DFT results

r²SCAN predicts that Na2InI3 in No. 71 has a formation energy of -1.26 eV/atom. r²SCAN+rVV10 gives HgSnSe in No. 67 (under biaxial strain of -2% in the (001) plane) (remark: without LO-TO splitting) a highest optical phonon frequency at Γ of 140 cm^-1. r²SCAN+D3(BJ) gives CaCd2ZnSe4 in No. 160 a computed Eg of 1.34 eV. HSE gives Ta4W in No. 166 (under uniaxial strain of -1.5% in the [11-20] direction) (remark: without LO-TO splitting) a highest optical phonon frequency at Γ of 177 cm^-1. HSEsol predicts that Mg3TiPd4 in No. 123 has a volume of 15.6 A^3/atom. Measurements on MnO (Fm-3m) find a volume of 10.97 Å³/atom (diffraction). r²SCAN predicts that manganese monoxide in No. 36 has a volume of 12.8 A^3/atom. As measured, MgCO3 (R-3c) at ambient pressure has a density of 2.96 g/cm³ (298 K). As measured, MgCO3 (magnesite, R-3c) at ambient pressure has a = 4.633, c = 15.016 Å (synthetic). r²SCAN gives magnesite (magnesium carbonate) in No. 167 (at p = 10 GPa) a length of lattice vector a of 4.557 Å, a unit cell dimension c of 14.33 Å, a crystal density of 3.261 g/cm3, an average nearest-neighbour interatomic distance of 1.433 Å, a d_min(C–first shell) of 1.282 Å and a distance from carbon to the furthest atom in its first coordination sphere of 1.282 Å. DD-r²SCANH+SOC predicts that RbHgInF6 in No. 149 (in the unit cell of RbHgScF6) has a computed lowest direct band-gap energy E_dir of 8.321 eV. r²SCAN gives Ac4N2O2BrCl in C222 a one-third of the trace of the high-frequency dielectric tensor of 4.703 and an isotropically averaged refractive index n(λ → ∞) of 2.169. evGW0@r²SCAN gives ordered MgS0.5Se0.5 in No. 166 (under biaxial strain of -1% in the (0001) plane) a computed Eg of 3.57 eV. MACE-MPA-0+D3(BJ) (machine-learned potential) gives Ga3PAs2 in No. 156 (under uniaxial strain of +0.5% in the [0001] direction) a volume of 22.0 A^3/atom. r²SCAN+SOC gives LaPtP in I41md a near-Fermi-level density of states (DOS, window half-width ≈ 0.2 eV) of 0.406 states/eV per atom.